Computed values

K2MnAuBr6 [P21/c] | r²SCAN+U | calculated band gap: 0.53 eV
intermetallic NaTl3 [P63/mmc] | r2SCAN | calculated band gap: 0.00 eV
CaCl2 [Fm-3m] | HSE06 | calculated band gap: 6.27 eV [experiment: CaCl2 (Pnnm): band gap 10.5 eV (single crystal, XPS and quantum yield)]
USc2Zr2Pt5 [Cmcm], no spin | r2SCAN | calculated band gap: 0.00 eV
barium magnesium cadmium antimonide Ba2MgCd3Sb4 [P3m1] | PBE | calculated band gap: 0.00 eV
thallium lanthanum hafnium sulfide TlLaHf2S6 [P21/m] | r²SCAN+rVV10 | calculated band gap: 0.85 eV
CuSeCN [P63mc] | HSE06 | calculated band gap: 3.12 eV
ReSiO4 [Cmcm] | r2SCAN | calculated band gap: 0.80 eV
intermetallic MnCoZn2 [I4/mmm] | r2SCAN | calculated band gap: 0.00 eV
KB5O6(OH)4 [Aea2] | HSE06 | calculated band gap: 6.80 eV
potassium gallium germanide KGaGe [P63/mmc] | HSE06 | calculated band gap: 0.68 eV
LaAlTeO6 [P312] | r2SCAN | calculated band gap: 4.31 eV
CsAlTe2 [I4/mcm] | HSE06 | calculated band gap: 2.67 eV
KBF4 (potassium tetrafluoroborate) [Cc] | PBE | calculated band gap: 7.59 eV
K3AsS4 [I-43m] | r2SCAN | calculated band gap: 2.43 eV
hexagonal mercuric oxide | HSE06 | calculated band gap: 2.53 eV [experiment: HgO (Pnma): band gap 1.9 eV (powder)]